optB88-vdW predicts that CuAsF4 (space group Cmmm) (at 8 GPa) has a computed band-gap energy of 0.00 eV.
DFT-r2SCAN gives In₂AlBN₄ (space group No. 8) (constrained to the Ga₂AlBN₄ lattice) a computed band-gap energy of 1.63 eV.
DFT-PBE gives K2NaAlF6 (space group Fm-3m) (+1% biaxial strain in the (111) plane) a computed band-gap energy of 6.71 eV.
PET-OMAD-S (machine-learned potential) predicts that TaTi₃Si₄ (space group No. 6) has a Hill shear modulus of 102.0 GPa and a polycrystalline Young's modulus (Hill) of 251.3 GPa.
HSEsol predicts that ordered W₀.₂₅Mo₀.₇₅S₂ (space group No. 187) has a computed minimum direct band gap of 1.958 eV.
DFT (LDA) gives In₂GaAs₂Sb (space group No. 44) a min. optical phonon freq. at Γ (imag. as negative) of 52.36 cm^-1.
DFT-PBEsol gives L11 CoPt (AFM, alternating (101̄1) planes) a density of states within about 0.4 eV of the Fermi energy of 1.690 states/eV per atom, a largest atomic spin magnetic moment of 1.550 μ_B and a relative energy (reference: run with ferromagnetic initial moments) of 198.1 meV per Co atom. In experiments on CoPt (P4/mmm), the ordered moment is 1.7 μB (for Co, on a powder).
PET-MAD-S 1.6 (machine-learned potential) gives CdMgC₂S₆ (space group No. 148) ((0001) in-plane biaxial strain of +1%) an E_strained − E_unstrained of 1.303 meV atom⁻¹ and a mean in-plane stress σ∥ (positive = tensile) of 1.085 GPa.